When Zr₃Mn₂Au (P4/mmm) is calculated with MS0, the density of states within about 0.4 eV of the Fermi level is 0.581 states/eV per atom.
When TiVO₄ (100) (I4₁md) (t_film = 9.7 Å) is calculated with PBEsol, the surface energy is 0.60 J/m².
When gold incorporated on the cobalt sublattice in B2 CoGa (Pm3̄m) (1-in-16 replacement) is calculated with rev-vdW-DF2, the density of states within about 0.4 eV of the Fermi level is 0.599 states/eV per atom, the spin polarisation near the Fermi level is 14.18 %, the net spin moment of the cell is 4.293 μB and the largest spin moment on one atom is 0.332 μB.
When Bi substituting for Zr in ZrS (P4/nmm) (1 in 16) is calculated with r²SCAN+SOC, the density of states within about 0.4 eV of the Fermi level is 0.545 states/eV per atom.
When Ti₅NbCo₆ (001) (Immm) (t_film = 11.7 Å) is calculated with HSE06, the density of states within about 0.2 eV of the Fermi level is 0.654 states/eV per atom.
We ran PBEsol on HfTa₃Mn₂Au₁₈ (I4mm) and found that its net magnetic moment is 0.43 μB per atom.
We ran PET-OMat-S (machine-learned potential) on Cu₂SnTe₃ (100) (Imm2) (t_film = 8.6 Å) and found that its surface energy is 0.29 J/m².
When a neutral Y vacancy (next to 5 Ga and 3 Zn) in Y3ZnGa2 (P-3m1) (36-atom cell) is calculated with PBEsol, the density of states within about 0.4 eV of the Fermi level is 0.641 states/eV per atom.
We ran N12 on La₈AgCu₂ (110) (C2/m) (t_film = 9.9 Å) and found that its work function is 2.35 eV.
When Ag₃Au₃Cu (Imm2) is calculated with EAM (force field), the elastic Debye temperature is 209.5 K.
When Ga substituting for Si in Ba2SiS4 (P21/m) (1 in 4) is calculated with r2SCAN, the lattice constant a is 6.765 Å, the lattice constant b is 6.619 Å, the lattice constant c is 9.004 Å, the mean distance from the doped site to its 4 nearest neighbours is 2.269 Å and the change in volume per atom is -0.202 %.
We ran r2SCAN on LaTiIr₂Ga (100) (I4̄m2) (t_film = 8.1 Å) and found that its surface energy is 1.55 J/m².
We ran PBEsol on ordered GeS₀.₅Se₀.₂₅Te₀.₂₅ (R3m) (remark: doubtful: it relaxed to a cell whose proportions differ from the given one's by over 8%) and found that its calculated widest gap near the Fermi level is 0.324 eV and its calculated gap between filled and empty levels is 0.324 eV.
We ran PBEsol on ordered In₀.₈Al₀.₂P₀.₆As₀.₄ (Imm2) and found that its calculated band gap is 0.54 eV.
When IrSi (010) (P2₁/c) (t_film = 20.5 Å) is calculated with rev-vdW-DF2, the density of states within about 0.2 eV of the Fermi level is 0.202 states/eV per atom.
When hexagonal Pd₂Si is calculated with PBEsol, the volume is 13.9 Å³ per atom. Measurements on it find a volume of 13.94 Å³/atom (diffraction).